[r2SCAN] CuNbO3 (space group P-1): unsigned quadrupole coupling constant (QCC) of Nb = 59.7 MHz, highest NQR transition frequency for Nb = 9.76 MHz
[r²SCAN+rVV10] RbAuBr4 (space group P21/c): mean atomic volume = 32.6 Å^3/atom [measured: volume = 33.87 Å³/atom (diffraction)]